Simulation summary

compound  space group  case  functional  remark  ω_max(Γ) [cm^-1]  observed
Sn3SSe2  P-3m1  -  DFT-PBE  without LO-TO splitting  193  -
Ta10Ge5Si  Fmm2  -  MACE-MPA-0 (machine-learned potential)  without LO-TO splitting  401  -
Zr3NiSi4  Pm  -  MACE-MPA-0 (machine-learned potential)  without LO-TO splitting  391  -
K5NaS3  P-62m  -  DFT-PBE  without LO-TO splitting  276  -
RbYOTe  Pmm2  -  DFT-PBEsol  without LO-TO splitting  393  -
MnTiO3  Imma  -  rigid-ion Morse (force field)  not the ground state; without LO-TO splitting  860  MnTiO3 (ilmenite, R-3): highest zone-centre phonon = 684 cm⁻¹ (ceramic, 300 K, Raman spectroscopy)
HfWN2  P-6m2  -  PET-OMAD-S (machine-learned potential)  without LO-TO splitting  587  -
CsAuSe  Cmcm  +2.25% biaxial strain in the (001) plane  DFT-PBEsol  without LO-TO splitting  234  -
AlB4N5  R3m  -  DFT-PBEsol  without LO-TO splitting  1246  -
WMo3Se8  P-6m2  -  PBE+D3(BJ)  without LO-TO splitting  350  -
GeSiO4  I41/amd  -  DFT-PBEsol  without LO-TO splitting  978  -
MgHgS2  R3m  -3% biaxial strain in the (0001) plane  PET-MAD-S 1.6 (machine-learned potential)  without LO-TO splitting  349  -
marcasite-type RuP2  -  -3% biaxial strain in the (100) plane  CHGNet 0.3.0 (machine-learned potential)  without LO-TO splitting  340  -
PdPt2Se3  Cmc2_1  -  PET-MAD-S 1.6 (machine-learned potential)  without LO-TO splitting  269  -
KS3Cl  R3m  -  MACE-MPA-0 (machine-learned potential)  without LO-TO splitting  475  -
zinc-blende GaAs  F-43m  +4.5% uniaxial strain along [110]  DFT (LDA)  without LO-TO splitting  273  unstrained GaAs (F-43m): highest zone-centre phonon = 269.1 cm⁻¹ (polycrystal, 295 K, micro-Raman)